When rhombohedral TiSn15S32 in R-3m, #166 is calculated with r2SCANh, the magnetic moment is 0.00 Bohr magnetons per atom. When a tetragonal MnCuAl2(100) slab in I4/mmm, #139 is calculated with r2SCAN, the work function Φ is 4.57 eV. When an orthorhombic Rb2HgSe2(101) slab in Ibam, #72 is calculated with r2SCAN+rVV10, the surface energy is 0.26 J m-2. We ran PBEsol on the (101) surface of Cr7C3 in Pnma (no spin) and found that its surface energy is 3.32 J m-2. We ran r2SCAN+rVV10 on InGaAsP in R3m and found that its shallow-donor binding energy in the hydrogenic effective-mass approximation is 4.6 meV, its effective donor Bohr radius a_D is 112.4 angstrom and its static permittivity ε_s in the screened Coulomb potential of a point charge is 14.0. We ran HSE06 on Tl2S in P31m and found that its calculated min. direct gap is 1.60 eV. Measurements on Tl2S (R-3) find a band gap of 1.2 eV. When tetragonal MgInGaTe4 in I-4, #82 is calculated with r2SCAN, the atomic volume is 34.2 Å³ per atom. When Ba15MgSn8O32 in Cm is calculated with r2SCANh, the calculated E_g is 4.23 eV. We ran r2SCAN on Nb54C in P4/mmm (no spin) and found that its calculated density is 8.50 g/cm^3, its cohesive energy per atom is 6.47 eV/atom and its total DOS at the Fermi energy is 1.369 per eV per atom. We ran r2SCAN+rVV10 on rutile MgF2 and found that its atomic volume is 10.8 Å³ per atom. In experiments on it, the volume is 10.87 Å³/atom (diffraction). When a rhombohedral MgHgSeS(11-23) slab in R3m, #160 is calculated with r2SCAN+rVV10, the surface energy is 0.61 J m-2. We ran r2SCAN on tetragonal Gd2CuO4 in I4/mmm, #139 and found that its rigidity modulus is 69 GPa and its Young's modulus of elasticity is 181 GPa. We ran r2SCAN on PrHI2 in R3m and found that its calculated density is 5.38 g/cm^3 and its energy relative to competing phases is -73 meV atom⁻¹. When InSiSe3 in P-31m is calculated with derived from a search for surface states (r2SCAN+rVV10), the bulk bandgap retention at the surface with a semilocal functional is 100 %. We ran G0W0@r2SCAN on monoclinic Pb3(BO3)2 in C2/m, #12 and found that its calculated E_g (G0W0) is 4.41 eV. We ran r2SCAN on orthorhombic TbScS3 in Pnma, #62 (remark: 4f levels left out) and found that its calculated E_g is 2.13 eV. When tetragonal Li2MgSnSe4 in I-4, #82 is calculated with r2SCAN+rVV10, the magnetic moment is 0.00 Bohr magnetons per atom. When hexagonal Co8Al20O in P-6m2, #187 (spin polarization neglected) is calculated with r2SCAN, the calculated density is 4.42 g/cm^3, the cohesive energy per atom is 4.33 eV/atom and the total DOS at the Fermi energy is 0.472 per eV per atom. When B2 MnZn in Pm-3m, #221 is calculated with r2SCAN, the magnetic moment is 0.00 Bohr magnetons per atom. We ran a search for surface states (r2SCAN) on trigonal Ti2SnO6 in P-31m, #162 (remark: may differ on a face or cut of like energy) and found that its calculated energy depth to which empty surface states extend into the bandgap is 0.00 eV, its calculated energy by which filled surface states extend into the bandgap is 0.00 eV and its calculated total extent of surface states into the band gap is 0.00 eV. We ran HSE06 on monoclinic La15Mo8SbO48 in Cm, #8 and found that its magnetic moment is 0.00 Bohr magnetons per atom. We ran an optimally tuned hybrid (PBE-based, with a spin-orbit correction) on trigonal SrMg2As2 in P-3m1, #164 and found that its excess of the minimum direct energy gap over E_g as predicted by the optimally tuned hybrid is 0.38 eV. When trigonal GeSb2Te4 is calculated with r2SCAN+D4, the magnetic moment is 0.00 Bohr magnetons per atom. We ran r2SCAN+rVV10 on monoclinic Zr2SeS2 in C2/m, #12 and found that its ΔH_f is -1.79 eV/atom.